{"formula": "alpha-CoV2O6", "sg": "C2/m", "xc": "r²SCAN", "volume per atom [A^3/atom]": 11, "measured": "CoV2O6 (C2): volume = 11.12 Å³/atom (diffraction)"}
{"formula": "Ga₉Gd₂", "sg": "P6̄2m", "xc": "r²SCAN", "crystallographic density Dx [g/cm³]": 7.18, "cohesive energy Ec [eV atom⁻¹]": 3.40, "density of states at the Fermi level [per eV per atom]": 0.30}
{"formula": "B₂SeS", "sg": "P2/m", "xc": "HSE", "calculated min. direct gap [eV]": 2.98}
{"formula": "FeOCl·H₂O", "sg": "Aem2", "xc": "r2SCAN+rVV10", "crystallographic density Dx [g/cm³]": 2.35, "cohesive energy Ec [eV atom⁻¹]": 3.97}
{"formula": "TlNaBr₂", "sg": "I4₁/amd", "xc": "r2SCAN+rVV10", "crystallographic density Dx [g/cm³]": 5.09, "decomposition energy ΔEd (compound minus competing phases) [meV atom⁻¹]": 52, "cohesive energy Ec [eV atom⁻¹]": 2.94}
{"formula": "KInSn2Se6", "sg": "P1", "xc": "HSE", "calculated min. direct gap [eV]": 2.18}
{"formula": "BaHgTe", "sg": "P4/nmm", "xc": "GGA-PBE", "calculated min. direct gap [eV]": 1.33}
{"formula": "ZnGd", "sg": "Pm3̄m", "xc": "r²SCAN", "calculated bandgap [eV]": 0.0}